Task: estimate the WC result for the (11-20) surface of MgPb2S2Se (P3m1) (10.1 Å thick film) (remark: doubtful: it includes the strain energy of another functional's geometry).
Answer: specific surface energy 0.65 J/m^2

Q: What does Stillinger-Weber (force field) give for the (10-10) surface of Cd2ZnSe3 (P31m) (6.3 Å thick film)?
A: The specific surface energy is 0.83 J/m^2.

Task: estimate the HSE06 hybrid DFT result for Ga3AlAs3Sb (R3m).
Answer: formation energy -0.42 eV/atom

Task: estimate the DFT (PBEsol) result for the (110) surface of Mn3Fe4Co2Ni (Pmmm) (8.0 Å thick film) (remark: doubtful).
Answer: WF 5.11 eV

Task: estimate the HSE06 hybrid DFT result for the (100) surface of IrBiS (Pca21) (12.3 Å thick film).
Answer: computed smallest direct gap 0.777 eV

Q: What does r2SCAN meta-GGA give for Ca2Pd2Ge (C2/c)?
A: The formation energy is -0.80 eV/atom.

Task: estimate the r2SCAN meta-GGA result for the (100) surface of CaNiPN (P4/nmm) (5.4 Å thick film).
Answer: nearest-neighbor distance averaged over all atoms 1.929 Å, distance between the top and bottom atomic planes of the slab 3.787 Å and minimum interatomic distance 1.602 Å

Measurements on undoped GeO2 (rutile, P42/mnm) find a band gap of 4.6 eV (single crystal, spectroscopic ellipsometry).
Task: estimate the r2SCAN meta-GGA result for Ge-site Ru in α-PbO2-type germanium oxide (on 1 of 8 sublattice sites).
Answer: computed widest band gap in the vicinity of the Fermi level 0.477 eV and computed energy gap between occupied and unoccupied states 0.477 eV